Simulation summary

DFT (LDA) predicts that GaB2N2As [P3m1, no. 156] has a density of electronic states g(E) within roughly 0.2 eV on either side of the Fermi level of 0.036 states/eV per atom.
rev-vdW-DF2 predicts that antifluorite Rb2O [Fm-3m] has a bulk modulus K of 26 GPa.
DFT-r2SCAN gives ordered Ga0.5Al0.5N [P3m1, no. 156] a formation energy of -1.14 eV/atom.
BLYP predicts that CaOsS3 [Pm-3m, no. 221] has a formation energy of -0.39 eV/atom.
PBEsol0 predicts that ordered AlAs0.75Sb0.25 [Pmm2, no. 25] (-0.8% biaxial strain in the (100) plane) has a calculated energy band gap of 2.26 eV.
DFT-PBEsol predicts that TiTaC2 [R-3m, no. 166] (+3% biaxial strain in the (0001) plane) has an a of 3.190 angstrom, a unit-cell parameter c of 14.84 angstrom, a theoretical density of 9.629 g/cm³, a mean nearest-neighbour (NN) spacing of 2.214 angstrom, a distance from titanium to the closest atom in its first coordination shell of 2.210 angstrom and a largest Ti–ligand distance in the first coordination shell of 2.210 angstrom.
DFT-PBEsol predicts that ZnGaAlO4 [Imma] (+2.4% biaxial strain in the (001) plane, other dimensions held) has an E(ε) − E(0) of 13.79 meV atom⁻¹ and an average of the two in-plane principal stresses (tension taken as positive) of 9.155 GPa.
LDA (VWN) gives WSSe [P-6m2, no. 187] a calculated energy band gap of 0.81 eV. In experiments on WSSe (P3m1), the optical gap is 1.89 eV (film, 1 layer, 4 K, reflectance contrast and photoluminescence).
MACE-MPA-0 (machine-learned potential) predicts that Ti2WPdSi4 [Pm, no. 6] (remark: doubtful: it relaxed to a cell whose proportions differ from the given one's by over 8%) has a Hill-averaged shear modulus G_H of 46.03 GPa and a polycrystalline Young's modulus (Hill) of 124.6 GPa.
PET-OMAD-S (machine-learned potential) gives ZnSnF6 (zinc hexafluorostannate) [Pm, no. 6] (-4.5% biaxial strain in the (100) plane, other dimensions held) an E(ε) − E(0) of 23.39 meV atom⁻¹ and an average of the two in-plane principal stresses (tension taken as positive) of -6.593 GPa.
SevenNet-l3i5 (machine-learned potential) predicts that Ge3Si11 [R3m, no. 160] has a formation energy of 0.01 eV/atom.
DFT-PBE gives VTiNbO6 [Cm, no. 8] (-1.5% biaxial strain in the (001) plane) a largest O–ligand distance in the first coordination shell of 2.183 angstrom and an out-of-plane strain normal to (001) of 1.824 %.
DFT-PBEsol gives MnAs (manganese arsenide) [P6_3/mmc, no. 194] (started as wurtzite) (remark: not the ground state) a mean atomic volume of 18.8 Å^3/atom. Experiment gives MnAs (Pnma) a volume of 16.73 Å³/atom (diffraction).
DFT-PBE gives ZnSnCSe [I212121] (+1.5% uniaxial strain along [010], other dimensions held) a mean nearest-neighbour (NN) spacing of 2.245 angstrom, a distance from carbon to the closest atom in its first coordination shell of 2.071 angstrom and a largest C–ligand distance in the first coordination shell of 2.194 angstrom.
rev-vdW-DF2 predicts that ZrSnPtSe6 [R3] has a mean atomic volume of 24.8 Å^3/atom.
DFT-r2SCAN gives a sheet of GeBi2Se2Te2 (-2% uniaxial strain in its plane, at right angles to a shortest lattice vector) a calculated energy band gap of 0.17 eV.
PET-OMat-S+D3(BJ) (machine-learned potential) gives Cd2AsI [P3m1] a bulk modulus K of 28 GPa.
PET-OMat-S (machine-learned potential) gives HfSnSe4 [P-4m2, no. 115] (at 2 GPa) a mean atomic volume of 24.8 Å^3/atom.
PBE+D3(BJ) gives tetragonal PbVO3 (spins alternating (100) planes) (remark: doubtful) a total energy referenced to the ferromagnetically initialised calculation of -6.57 meV per V atom.
PBE+D3(BJ) gives WVS4 [R3m, no. 160] a magnetization M of 0.11 μB per atom.
DFT-PBE predicts that ordered GaSe0.5S0.5 [Pmn2_1, no. 31] has a hole effective mass (harmonic mean over directions) of 0.831 m₀.
DFT-PBEsol predicts that PbSnS2 [Cm, no. 8] (-4.5% biaxial strain in the (010) plane, other dimensions held) has an E(ε) − E(0) of 49.55 meV atom⁻¹ and an average of the two in-plane principal stresses (tension taken as positive) of -7.790 GPa.
MACE-MPA-0 (machine-learned potential) predicts that Fe3Co4PtPd4 [Pmm2, no. 25] (-0.75% biaxial strain in the (010) plane) has a mean atomic volume of 13.3 Å^3/atom.
PBE+D4 predicts that SrAg4AsSb [R3m, no. 160] (-0.8% uniaxial strain along [0001]) has a mean atomic volume of 21.7 Å^3/atom.